W4GaS8 in F-43m was studied in DFT-PBEsol (remark: doubtful: it includes the strain energy of another functional's geometry), where its formation energy per atom equals -0.81 eV/atom. Within SevenNet-0+D3(BJ) (machine-learned potential), a sheet of Mg2ClBr3 in P2/m (1 layer) is found to have a formation energy per atom of -1.78 eV/atom. Within PET-MAD-S 1.6 (machine-learned potential), a sheet of LuLaTe6 in Amm2 (1 layer) (remark: doubtful: it includes the strain energy of another functional's geometry) is found to have a formation energy per atom of -1.07 eV/atom. Within PBE+D3, Ag4BrClI2 in I4mm (remark: doubtful: it includes the strain energy of another functional's geometry) is found to have a formation energy per atom of -0.41 eV/atom. Ag4GeCS6 in Cm was studied in DFT (r2SCAN) (remark: doubtful: it includes the strain energy of another functional's geometry), where its formation energy per atom equals -0.07 eV/atom. Within PBE+D3, wurtzite MgTe in P63mc (remark: doubtful: it includes the strain energy of another functional's geometry) is found to have a formation energy per atom of -0.87 eV/atom. As measured, MgTe (P63mc) has a formation enthalpy of -1.085 eV/atom (wurtzite, 298 K). Within DFT (r2SCAN), Sc2GeSiO7 in Cm is found to have a formation energy per atom of -3.10 eV/atom. ordered inverse spinel zinc orthotitanate was studied in DFT-PBEsol, where its formation energy per atom equals -2.19 eV/atom. In experiments on it, the formation enthalpy is -1649.8 kJ/mol, or -2.4427 eV/atom (tetragonal, 298 K). AuGaAl in R-3m was studied in DFT-PBEsol, where its formation energy per atom equals -0.36 eV/atom. Hf2ZrTi2N5 in Imm2 was studied in DFT (r2SCAN), where its formation energy per atom equals -1.96 eV/atom. Within PET-MAD-S 1.6 (machine-learned potential), Mg6AlB3S12 in Pm is found to have a formation energy per atom of -1.22 eV/atom. wolframite indium tantalate in P2/c was studied in SevenNet-l3i5 (machine-learned potential), where its formation energy per atom equals -2.35 eV/atom. Within SevenNet-0 (machine-learned potential), YSc4Ga2N7 in Cm is found to have a formation energy per atom of -1.36 eV/atom. Within PET-MAD-S 1.6+D3(BJ) (machine-learned potential), InAlN2 in P3m1 is found to have a formation energy per atom of -0.81 eV/atom. WPtPd in Imm2 was studied in DFT-PBEsol, where its formation energy per atom equals -0.27 eV/atom. Within SevenNet-0 (machine-learned potential), Ga3Al2As3Sb2 in I-4m2 is found to have a formation energy per atom of -0.29 eV/atom. Within SevenNet-l3i5 (machine-learned potential), PtNiSi in F-43m is found to have a formation energy per atom of -0.63 eV/atom. Within PET-MAD-S 1.6 (machine-learned potential), LuN (lutetium mononitride) in Fm-3m is found to have a formation energy per atom of -2.14 eV/atom. Experiment gives it a formation enthalpy of -72.2 kcal/mol (NaCl type). Within DFT-PBEsol, CuSbS2 (copper antimony disulfide) in Pnma is found to have a formation energy per atom of -0.29 eV/atom. As measured, it has a formation enthalpy of -127 kJ/mol (at 298 K, by electromotive force measurements). Within DFT-PBEsol, HfSnS4 in Imma (remark: doubtful: it includes the strain energy of another functional's geometry) is found to have a formation energy per atom of -0.96 eV/atom. Sn5Si2Ge in I-42m was studied in PBE+D3 (remark: doubtful: it includes the strain energy of another functional's geometry), where its formation energy per atom equals 0.13 eV/atom. Sc3Al2N5 in Immm was studied in DFT-PBE (remark: doubtful: it includes the strain energy of another functional's geometry), where its formation energy per atom equals -1.63 eV/atom. Within DFT (r2SCAN), Ti4Ge2Ni5Si in C2 is found to have a formation energy per atom of -0.38 eV/atom. CdHg5Se5S in Pm was studied in DFT (r2SCAN) (remark: doubtful: it includes the strain energy of another functional's geometry), where its formation energy per atom equals -0.33 eV/atom. orthorhombic palladium monogermanide was studied in MS2 (remark: doubtful: it includes the strain energy of another functional's geometry), where its formation energy per atom equals -0.54 eV/atom. Within PBE+D3(BJ), PdNb2O3S3 in Cm is found to have a formation energy per atom of -1.39 eV/atom. Within DFT-PBE, AgCuCl2 in P3m1 is found to have a formation energy per atom of -0.42 eV/atom. Nb2WVO8 in P2/m was studied in DFT (r2SCAN) (remark: doubtful: it includes the strain energy of another functional's geometry), where its formation energy per atom equals -2.54 eV/atom. A sheet of HfTiSe2Te2 in P2/m (layer number N = 1) was studied in DFT (LDA) (remark: doubtful: it includes the strain energy of another functional's geometry), where its formation energy per atom equals -0.92 eV/atom. Within DFT-PBEsol, AgInTe2 (silver indium telluride) in R3m is found to have a formation energy per atom of -0.16 eV/atom. Experimentally, AgInTe2 (I-42d) has a formation enthalpy of -115 kJ/mol (at 298 K, by electromotive force measurements). NiSi in Pmmn was studied in DFT-PBE, where its formation energy per atom equals -0.44 eV/atom. When NiSi (Pnma) is measured, the formation enthalpy is -85.9 kJ/mol. YInGa3Al3N8 in Pm was studied in DFT-PBE (remark: doubtful: it includes the strain energy of another functional's geometry), where its formation energy per atom equals -0.80 eV/atom.